Calculated properties

According to MS2, OsO4 (C2/c) has a volume of 17.4 Å³ per atom. Measurements on OsO4 (C2) find a volume of 16.43 Å³/atom (diffraction).

According to B3LYP, CoP3 skutterudite has a lattice parameter a of 7.793 angstrom. Measurements on it find a = 7.707 Å.

According to r2SCAN meta-GGA, Li2PbGeS4 (I-42m) has a volume of 21.0 Å³ per atom.

According to r2SCAN meta-GGA, δ-TaN (Fm-3m) has a formation enthalpy of -0.95 eV per atom. Measurements on TaN (phase not stated) find a formation enthalpy of -243.3 kJ/mol, or -1.261 eV/atom (298 K).

According to HSEsol, LiCa3OsO6 (R-3c) has an Os spin magnetic moment m_s of 1.35 μ_B. In experiments on it, the ordered moment is 2.2 μB (for Os, neutron powder diffraction).

According to revPBE, ZrPd (Cmcm) has a formation enthalpy of -0.65 eV per atom. In experiments on ZrPd (Cm), the formation enthalpy is -122.6 kJ/mol (high-temperature mixing calorimetry at 1400 K).

According to B3LYP, NbMn2 (P63/mmc) has a Nb spin magnetic moment m_s of 0.07 μ_B and a Mn spin magnetic moment m_s of 3.73 μ_B.

At the revPBE+D3 level, ZrW2O8 (P213) (remark: D3 may have made this false) shows a c33 of 131 GPa, a c44 of 25.1 GPa and a c66 of 25.1 GPa. Measurements on it find a C44 of 27.4 GPa (alpha, cubic, 300 K, resonant ultrasound).

According to revPBE, Tl3AsS4 fangite (remark: it relaxed far from the starting structure) has a volume of 35.5 Å³ per atom. In the lab, Tl3AsS4 (Pnma) shows a volume of 27.39 Å³/atom (diffraction).

At the r²SCAN0 level, KAg2SbS4 (I-42m) (structure relaxed with r2SCAN+rVV10) shows a calculated energy band gap of 2.19 eV.

At the DFT (PBE) level, PbBi2S4 (Pnma) (remark: it relaxed far from the starting structure) shows a c33 of 75.1 GPa, a c44 of 27.0 GPa and a c66 of 6.0 GPa.

At the HSE06+D3 level, normal spinel MgAl2O4 shows a calculated lowest direct bandgap of 7.46 eV.